Simulation summary

CdBeTe2 (P-4m2, No. 115) by r²SCAN+rVV10 => density 5.57 g/cm³, energy above competing phases 57 meV/atom, cohesive energy 2.99 eV/atom
TlGaO2 (Ima2, No. 46) by r2SCAN meta-GGA => volume 16 Å³/atom
La2ZnO4 (Cmce, No. 64) by HSE06 hybrid DFT => net moment 0.0 μB/atom
CuGaSeS (I212121, No. 24) by Boltzmann equation in r²SCAN => share of the lattice thermal conductivity that is tunnelling between modes at 300 K by the Boltzmann equation in r2SCAN 1.69 %, ratio of the best direction's lattice thermal conductivity to the worst's at 300 K by the Boltzmann equation in r2SCAN 1.05, lattice thermal conductivity in r2SCAN at 300 K in the worst direction 6.92 W/(m K), mean width of the phonons, as a share of their frequency, at 300 K by the Boltzmann equation in r2SCAN 2.29 %, mean lattice thermal conductivity at 300 K by the Boltzmann equation in r2SCAN 7.11 W/(m K)
ScPtGa (Pnma, No. 62) by r2SCAN meta-GGA => bulk modulus 135 GPa
Ba3GeO4 (Pmn21, No. 31) by HSE06 hybrid DFT => net moment 0.0 μB/atom
Ta8Ir (R-3, No. 148), (11-23)-oriented surface by r²SCAN+rVV10 => surface energy 3.0 J/m2
NaTlO2 (R-3m) by r2SCAN meta-GGA => bulk modulus 89 GPa
HgCdPCl (Pna21) by HSE06, on the structure from r²SCAN+rVV10, of the electrons alone, at long wavelengths => birefringence in HSE06 0.129, refractive index in HSE06 2.183
rocksalt MgSe by strained cells' stresses (r²SCAN+rVV10) => longitudinal modulus, as AMSET was given it 132 GPa
YFe2Al10 (Cmcm, No. 63) by DFT-LDA => bulk modulus 120 GPa
LiHf3H8 (Pm-3m, No. 221), element: H by r²SCAN, harmonic => root-mean-square displacement of H along one axis at 298 K by r2SCAN 0.130 Å
Ag3Ga3SiSe8 (P-4) by HSE06 hybrid DFT => energy of formation -0.6 eV/atom
YCo2B2 (I4/mmm) by r2SCAN meta-GGA => net moment 0.0 μB/atom
LaRhCd3 (P21/m) by r2SCAN meta-GGA => net moment 0.0 μB/atom
MnNi6Ge (P4/mmm, No. 123) by r2SCAN meta-GGA => net moment 0.8 μB/atom
Mn2CrSbO6 (P21/c, No. 14) by r²SCAN+U => bulk modulus 194 GPa
CaCuIn2 (Cmcm) by DFT (PBEsol) => volume 22 Å³/atom; vs observed: volume 22.09 Å³/atom (diffraction)
Ba3BiN (P63/mmc, No. 194) by perturbation theory (r²SCAN) => electronic permittivity, as AMSET was given it 9.7
α-PbO2-type GeO2 (Pbcn, No. 60) by HSE06 hybrid DFT => calculated band gap 4.0 eV; vs observed: GeO2 (rutile, P42/mnm): band gap 4.68 eV (10 K, optical absorption)
CuGa3As2Se2 (P-4m2) by HSE06 hybrid DFT => calculated band gap 1.0 eV
Tl8S3Cl2 (C2/m, No. 12), (31-1)-oriented surface by r²SCAN+rVV10 (remark: perhaps lowered by a distortion) => surface energy 0.3 J/m2
Cs2ZrO3 (Cmcm, No. 63) by HSE06 hybrid DFT => calculated band gap 5.4 eV
Be2GeSiAs4 (I-4) by ensemble Monte Carlo (on r²SCAN's valleys corrected by HSE06) => drift velocity of electrons at 100 kV/cm 0.75 10⁷ cm/s
AgCo4InSe8 (F-43m, No. 216) by Boltzmann equation in the hybrid HSE06 => share of the lattice thermal conductivity that is tunnelling between modes at 300 K by the Boltzmann equation in HSE06 2.26 %, ratio of the best direction's lattice thermal conductivity to the worst's at 300 K by the Boltzmann equation in HSE06 1.00, lattice thermal conductivity in its worst direction at 300 K by the Boltzmann equation in HSE06 8.43 W/(m K), mean width of the phonons, as a share of their frequency, in HSE06 at 300 K 0.9 %, mean lattice thermal conductivity in HSE06 at 300 K 8.43 W/(m K)
CaW2O6 (Pnma, No. 62) by r²SCANh => volume 12 Å³/atom
Na4GaAl2Si3O12Br (Cc, No. 9) by r2SCAN meta-GGA => density 2.65 g/cm³, energy above competing phases 0 meV/atom, cohesive energy 5.53 eV/atom
Mn8Si2B3 (Pmmn, No. 59) by r2SCAN meta-GGA => bulk modulus 153 GPa
Fe8Co3 (C2/m, No. 12), (40-3)-oriented surface by r2SCAN meta-GGA => surface energy 2.7 J/m2
VMn2B4 (Immm, No. 71) by DFT (PBEsol) => mean spin polarisation of a current that phonons alone scatter 19 %, largest spin polarisation along any direction of a current that phonons alone scatter 45 %, size of the mean spin polarisation of a current that phonons alone scatter 19 %, phonon-limited resistivity at 300 K along the best direction 13.88 μΩ cm
Sr2PCl (R-3m, No. 166) by r²SCAN+rVV10 => net moment 0.0 μB/atom
Sc5Si2Te (Cmcm) by r²SCAN+rVV10 => shear modulus 62 GPa, Young's modulus 150 GPa